First-principles data

Ni1 Sc1 in Pm-3m, -3% (001) biaxial strain / DFT (r2SCAN) (remark: without LO-TO splitting) / highest phonon wavenumber at q = 0 (without LO–TO splitting): 213 1/cm
disilicon dinitride oxide in Cmc2<sub>1</sub>, under uniaxial strain of +2% in the [001] direction / DFT (PBEsol) / a-axis lattice constant: 8.905 Å / length of lattice vector b: 5.512 Å / c: 4.965 Å / crystal density: 2.731 g cm⁻³ / mean NN distance: 1.673 Å / distance from nitrogen to the closest atom in its first coordination shell: 1.734 Å; vs experimental value: Si2N2O (Cmc21): a = 8.872, b = 5.492, c = 4.849 Å (diffraction, on the paper's own axes); unstrained Si2N2O (sinoite, Cmc21): density 2.84 g/cm³
B2 In1 N3 in Cmcm, external pressure of 4 GPa / rev-vdW-DF2 / calculated energy gap: 0.50 eV
Al1 B3 P4 in Pmm2 / HSE06@PBE / calculated energy gap: 1.34 eV
Mg6 O12 S1 W1 in R-3 / DFT (PBEsol) / electron effective mass: 3.20 m_0
ordered InTe<sub>0.25</sub>Se<sub>0.5</sub>S<sub>0.25</sub> in Fmm2, -1% (001) biaxial strain / DFT (PBEsol) / cell volume per atom: 26.7 Å3/atom
rock-salt HfN in Fm-3m / MACE-MPA-0 (machine-learned potential) / bulk modulus K: 283 GPa; vs experimental value: bulk modulus 260 GPa
As1 C1 Na1 Ti2 in P4mm, under uniaxial strain of -3.6% in the [100] direction / DFT (r2SCAN) / calculated energy gap: 0.00 eV
Cl6 Cs1 Rb1 Ti1 in F-43m / WC (remark: doubtful: it includes the strain energy of another functional's geometry) / ΔE<sub>f</sub>: -1.89 eV per atom
Mo10Ge3Si3 in Fmm2, -2.4% uniaxial strain along [100] / DFT (PBE) / largest Si–ligand distance in the first coordination shell: 2.772 Å / avg. transverse strain ε<sub>T</sub>: 0.618 %
O5 Ru1 W1 in Amm2, +2.25% (010) biaxial strain, out-of-plane dimension fixed / DFT (PBE) / DOS within ~0.2 eV of E<sub>F</sub>: 0.293 states/eV per atom
rock-salt LiCl in Fm-3m, +2% biaxial strain in the (110) plane, other dimensions held / DFT (PBEsol) / wavenumber of the lowest-lying optical phonon at the Brillouin zone centre (negative if imaginary): 166.1 1/cm / ⟨ε<sub>∞</sub>⟩: 3.027 / directionally averaged long-wavelength refractive index: 1.740; vs experimental value: unstrained LiCl (Fm-3m): refractive index 1.662 (at 589.3 nm, immersion method); unstrained LiCl (NaCl type, Fm-3m): electronic permittivity 2.7 (infrared reflectivity oscillator fit)
strontium tin oxide in R-3m, cell parameters taken from SrTiO<sub>3</sub> / DFT (PBEsol) / mean NN distance: 2.110 Å / ⟨d⟩ from the Sn site to its 6 NNs: 1.949 Å
ordered Ta<sub>0.5</sub>Nb<sub>0.5</sub>P in Pmm2, under +5.4% shear between [001] and [010] / DFT (PBE) (remark: doubtful) / Fermi velocity averaged over the Fermi surface: 3.230 10⁵ m/s
bcc molybdenum / DFT-LDA / elastic tensor component C<sub>44</sub>: 109.0 GPa; vs experimental value: C44 110 GPa (single crystal, 293 K, ultrasonic)
Al3 As2 P1 in P3m1, +1% (0001) biaxial strain / SevenNet-l3i5 (machine-learned potential) / cell volume per atom: 22.8 Å3/atom
Fe2 Na1 S4 in P2/m / DFT (PBE) / DOS within ~0.2 eV of E<sub>F</sub>: 0.736 states/eV per atom / spin polarisation near the Fermi level: -95.06 % / largest local spin magnetic moment μ<sub>spin</sub>: 1.378 μ_B
carborundum in P3m1, under +2.25% shear between [0001] and [1-100] / GW (G₀W₀@PBEsol) / calculated energy gap: 2.46 eV; vs experimental value: unstrained SiC (phase not stated): band gap 3.0 eV (indirect, at low temperature)
famatinite-type Cu<sub>3</sub>AsSe<sub>4</sub>, under uniaxial strain of +1.5% in the [100] direction / DFT (PBE) / cell volume per atom: 22.3 Å3/atom
Cd1 O3 Zn2 in Imm2 / PET-OMAD-S (machine-learned potential) / cell volume per atom: 13.1 Å3/atom
B2 Mn1 P2 Rh1 in Pm / optB88-vdW (remark: doubtful: it includes the strain energy of another functional's geometry) / ΔE<sub>f</sub>: -0.05 eV per atom
calcium zirconium trioxide in Cm, -2.4% (010) biaxial strain, out-of-plane dimension fixed / DFT (r2SCAN) (remark: doubtful) / reciprocal of the direction-averaged inverse hole effective mass: 2.880 m_0 / elastic strain energy: 15.47 meV atom⁻¹
ordered W<sub>0.5</sub>Mo<sub>0.5</sub>Si<sub>2</sub> in C2/m, +1.5% (001) biaxial strain / DFT (PBEsol) / DOS within ~0.2 eV of E<sub>F</sub>: 0.105 states/eV per atom
In2 Pt1 Sr1 in Cmcm, under +4.5% shear between [001] and [100] / PET-MAD-S 1.6 (machine-learned potential) / elastic strain energy: 8.259 meV atom⁻¹ / shear stress σ<sub>s</sub>: 2.382 GPa